Simulation summary

When Cu2SnTe3 (space group Imm2, #44) (external pressure of 1 GPa) is calculated with DFT-HSE06, the atomic volume is 28 A^3/atom.

We ran DFT-PBEsol on CaTcF6 (space group R-3) (-1% biaxial strain in the (0001) plane) and found that its atomic volume is 18 A^3/atom.

We ran DFT-PBEsol on In6GaAs6Sb (space group R3m, #160) (ε_biax = +3.6% in the (0001) plane) and found that its atomic volume is 30 A^3/atom.

We ran DFT-r2SCAN on MgCdHg4S2Se4 (space group P1) and found that its atomic volume is 28 A^3/atom.

When RbPrSe2 (space group R-3m, #166) (ε_biax = +0.8% in the (10-10) plane) is calculated with DFT-PBEsol, the atomic volume is 32 A^3/atom. In the lab, unstrained RbPrSe2 (R-3m) shows a volume of 32.34 Å³/atom (153 K, diffraction).

When Ta4Rh (space group I4/m, #87) is calculated with PET-OMat-S (machine-learned potential), the atomic volume is 17 A^3/atom.

When C18H4F4N4S4 (space group P-1, #2) (external pressure of 1 GPa) is calculated with CHGNet 0.3.0+D3(BJ) (machine-learned potential) (remark: doubtful: it relaxed to a cell whose proportions differ from the given one's by over 8%), the atomic volume is 11 A^3/atom. Experimentally, C18H4F4N4S4 (P-1) at ambient pressure has a volume of 12.15 Å³/atom (93 K, diffraction).

When V2B (space group I4/mcm, #140) (external pressure of 5 GPa) is calculated with DFT (LDA), the atomic volume is 10 A^3/atom.

We ran vdW-DF3-opt1 on La2PbI2 (space group R-3m, #166) and found that its atomic volume is 39 A^3/atom.

When CsIBr6 (space group P-1, #2) (P1 before optimization) is calculated with DFT-PBEsol, the atomic volume is 39 A^3/atom.

When Au2Ag3 (space group Immm, #71) is calculated with PET-OMAD-S (machine-learned potential), the atomic volume is 17 A^3/atom.

We ran optB88-vdW on InGaAsSb (space group P4/mmm, #123) (external pressure of 0.5 GPa) and found that its atomic volume is 25 A^3/atom.

When BaSrZn4O6 (space group C2/m, #12) is calculated with PET-OMat-S (machine-learned potential), the atomic volume is 15 A^3/atom.

We ran DFT-r2SCAN on CdGe2ZnO4 (space group Cmmm, #65) and found that its atomic volume is 12 A^3/atom.

When In5AlN4Sb2 (space group P3m1, #156) is calculated with DFT-PBEsol, the atomic volume is 19 A^3/atom.

When silicon(IV) oxide (space group I4_1/amd, #141) (-1% [100] uniaxial strain) is calculated with DFT-PBEsol, the atomic volume is 20 A^3/atom. Experiment gives unstrained SiO2 (P3221) a volume of 12.55 Å³/atom (diffraction).

When AuPbTeF (space group P4/nmm, #129) is calculated with DFT-PBEsol, the atomic volume is 22 A^3/atom.

When trigonal barium silicide (ε_biax = +0.75% in the (11-20) plane) is calculated with DFT-r2SCAN, the atomic volume is 26 A^3/atom. Experimentally, unstrained BaSi2 (P-3m1) has a volume of 25.20 Å³/atom (diffraction).

We ran vdW-DF-cx on ScOI (space group Pmmn) and found that its atomic volume is 23 A^3/atom.

When 2H-strontium nickelate (-1.5% [1-100] uniaxial strain) is calculated with r2SCAN+rVV10, the atomic volume is 12 A^3/atom.

We ran DFT-r2SCAN on CsHgZn3As3 (space group Pmm2) and found that its atomic volume is 25 A^3/atom.

We ran DFT-PBEsol on CuScSe2 (space group P3m1, #156) and found that its atomic volume is 20 A^3/atom.

When La4BiS7 (space group P-4m2, #115) (external pressure of 2 GPa) is calculated with DFT (LDA), the atomic volume is 22 A^3/atom.

We ran DFT-PBEsol on MoPt3 (space group Pm-3m, #221) (ε_biax = -0.75% in the (001) plane) and found that its atomic volume is 15 A^3/atom.